Calculated properties

Calculations on HfSnO4 (hafnium tin oxide) [P21/c] with DFT-r2SCAN yield a formation energy of -2.87 eV atom⁻¹.
With DFT-PBEsol, we obtain for ordered Hf0.5Zr0.5C [P-6m2] (remark: doubtful: it includes the strain energy of another functional's geometry) a formation energy of -0.81 eV atom⁻¹.
With rev-vdW-DF2, we obtain for NbW2CrAsP [P4mm] (1 + 1 superlattice) (remark: doubtful: it includes the strain energy of another functional's geometry) a formation energy of -0.15 eV atom⁻¹.
With DFT-PBE, we obtain for In4AlGaAs4Sb2 [P3m1] (2 + 2 superlattice) (remark: doubtful: it includes the strain energy of another functional's geometry) a formation energy of -0.20 eV atom⁻¹.
With MACE-MPA-0 (machine-learned potential), we obtain for Ge2SiCAs4O2 [P1] (2 + 2 superlattice) a formation energy of -0.29 eV atom⁻¹.
Calculations on LiAgGa2O4 [P3m1] (2 + 2 superlattice) with SevenNet-0 (machine-learned potential) yield a formation energy of -1.42 eV atom⁻¹.
Calculations on the Fe-Co-Ni-Pt compound Fe4CoNiPt2 [Pmmm] (2 + 2 superlattice) with SevenNet-l3i5 (machine-learned potential) yield a formation energy of -0.20 eV atom⁻¹.
With MACE-MPA-0 (machine-learned potential), we obtain for PtAs2 [C2/c] a formation energy of -0.33 eV atom⁻¹. In the lab, PtAs2 (Pa-3) shows a formation enthalpy of -176 kJ/mol (give or take 0.051, at 298 K, from decomposition pressures by torsion effusion).
With optB88-vdW, we obtain for InGaSbAs [R3m] (remark: doubtful: it includes the strain energy of another functional's geometry) a formation energy of -0.19 eV atom⁻¹.
Calculations on In2Al2SSe3 [P3m1] with PET-OMat-S+D3(BJ) (machine-learned potential) yield a formation energy of -0.59 eV atom⁻¹.
Calculations on the Ag-Cu-Al compound AgCuAl [I4mm] with SCAN (remark: doubtful: it includes the strain energy of another functional's geometry) yield a formation energy of -0.17 eV atom⁻¹.
With DFT-PBE, we obtain for Sc4AlInN6 (scandium aluminum indium nitride) [Pmmn] (2 + 2 superlattice) a formation energy of -1.33 eV atom⁻¹.
Calculations on ScInB2O6 [R-3] (1 + 1 superlattice) with MACE-MPA-0 (machine-learned potential) yield a formation energy of -2.70 eV atom⁻¹.
With MACE-MPA-0 (machine-learned potential), we obtain for K2Cu2MnCdS4 [P-4m2] (2 + 2 superlattice) a formation energy of -0.69 eV atom⁻¹.
With DFT-r2SCAN, we obtain for the V-Mn-Pb compound V3Mn3Pb2 [P-6m2] (remark: doubtful: it includes the strain energy of another functional's geometry) a formation energy of 0.31 eV atom⁻¹.
Calculations on Ir2Cu3Ni3 [P2/c] (2 + 2 superlattice) with DFT-PBE yield a formation energy of 0.08 eV atom⁻¹.